NaCu5S3 (space group P6322) / r²SCAN / ρ: 4.98 g/cm3 / formation energy ΔEcp relative to the most competing phases: -13 meV per atom / density of states at the Fermi level: 0.06 per eV per atom
ζ-vanadium pentoxide / derived from perturbation theory for the dielectric response (r²SCAN) / highest principal index of refraction: 2.49 / largest principal Born effective charge of V: 7.15 e
Na3NO4 (sodium orthonitrate) (space group Cm, #8) / r²SCAN / optical dielectric constant: 2.37 / frequency of the lowest Γ-point optical mode: 73 cm-1 / maximum phonon frequency ω_max at Γ (with NAC): 1035 cm-1 / average polar-mode frequency ⟨ω⟩: 106 cm-1
ThC2 (thorium dicarbide) (space group P3_121, #152) / r²SCAN+rVV10, from the Fermi surface / average plasma frequency: 5.06 eV
Sc3PbC (space group Pm-3m) / GGA-PBEsol / magnetic moment per atom: 0.00 Bohr magnetons per atom
Na5AgGe2S7 (space group C2/c, #15) / r²SCAN / ρ: 2.92 g/cm3 / formation energy ΔEcp relative to the most competing phases: -5 meV per atom / E_coh per atom: 3.41 eV per atom [experiment: Na5AgGe2S7 (monoclinic): density 2.912 g/cm³ (calculated from X-ray cell)]
Ba2Sr4N3H3 (space group Cm, #8) / r²SCAN / r2SCAN electronic dielectric constant: 5.54
LiScSn2 (space group P4/mmm, #123) / phonons alone in r²SCAN, at 300 K / r2SCAN electron mean free path at 300 K: 7.2 nm
NaCuHfSe3 (space group Cmcm, #63) / r²SCAN / CBM effective mass: 0.55 m₀
NaZn3GaO5 (space group P1, #1), gap: HSE06, wavelength: 589, thickness: 500 / r²SCAN with independent particles and HSE06's gap, at long wavelengths / static refractive index in the independent-particle approximation: 1.84 / long-wavelength birefringence in the independent-particle approximation: 0.004
Ga2ICl7 (space group C2, #5) / r²SCAN / Vzz(I): 206.65 10²¹ V/m² / iodine quadrupole asymmetry parameter: 0.00 / highest ¹²⁷I NQR frequency: 1031.3 MHz
Ti3Se4 (space group P6_3/m, #176) / r²SCAN / maximum on-site magnetic moment: 0.59 μB / spontaneous magnetization: 0.00 T / absolute DOS spin polarization at EF: 9 % / energetic preference for ferromagnetism over the lowest-lying alternative ordering: -4 meV per magnetic atom
SrPd2In2 (space group I4/mmm, #139), wavelength: 633, thickness: 10 / GGA-PBEsol / chroma in the L*a*b* color space: 27 / solar absorptance αs (flat surface): 32 % / T_vis (daylight, 10 nm thick film): 53 % / bandwidth of hyperbolic dispersion: 0.00 eV / polarization contrast in reflectance at 633 nm: 6 points
scheelite-type sodium bismuth tungstate (space group I-4, #82) / r²SCAN+rVV10 / static dielectric constant κ: 25.1 [experiment: Na0.5Bi0.5WO4 (tetragonal scheelite, I41/a): static permittivity 25.7 (ceramic, TE01delta dielectric resonator)]
MgAl3ZrN5 (space group R3m, #160) / r²SCAN / enthalpy of formation: -1.53 eV per atom
Cs2CdPb4 (space group Imm2, #44) / r²SCAN / optical dielectric constant: 9.04
PdTl2 (space group I4/mcm) / r²SCAN / bulk resistivity at room temperature: 30.3 micro-ohm cm
Ba2NbO2F4 (space group I4/mmm, #139) / r²SCAN+rVV10 / calculated bandgap energy: 0.00 eV
Li2HPO4 (dilithium hydrogen phosphate) (space group Pmn2_1, #31) / GGA-PBEsol / magnetic moment per atom: 0.00 Bohr magnetons per atom
GeAsS (space group C2/m, #12) / r²SCAN+D4 / enthalpy of formation: -0.20 eV per atom
HgGaF4 (space group P-1) / evGW0 / calculated bandgap energy: 6.09 eV
Ca2ZnN2 (space group I4/mmm, #139) / r²SCAN / ρ: 3.61 g/cm3 / E_coh per atom: 3.91 eV per atom
K3B6O10Br (space group R3m) / HSE / calculated bandgap energy: 6.65 eV
Fe4ZnB4 (space group P-4m2, #115) / r²SCAN / enthalpy of formation: -0.21 eV per atom